Calculated properties

We ran SevenNet-l3i5 (machine-learned potential) on monoclinic TiSiO4 (space group P2, no. 3) (-1.5% [001] uniaxial strain) and found that its strain energy per atom is 0.924 meV per atom and its axial stress under uniaxial loading (tensile positive) is -0.896 GPa.

When trigonal Zn6S3SeTe2 (space group P3m1, no. 156) is calculated with PET-OMat-S (machine-learned potential), the lowest zone-center optical phonon frequency (negative if imaginary) is 26.29 cm-1.

When hexagonal TaWS4 (tantalum tungsten sulfide) (space group P-6m2, no. 187) (+1% biaxial strain parallel to (0001)) is calculated with r²SCAN, the electronic density of states near the Fermi level (within about 0.2 eV) is 0.379 states/eV per atom.

When trigonal LaScO3 (lanthanum scandium oxide) (space group P3m1, no. 156) (at 8 GPa) is calculated with HSE, the calculated band-gap energy is 5.29 eV. Experiment gives LaScO3 (Pnma) at ambient pressure a band gap of 6.0 eV (onset of optical conductivity).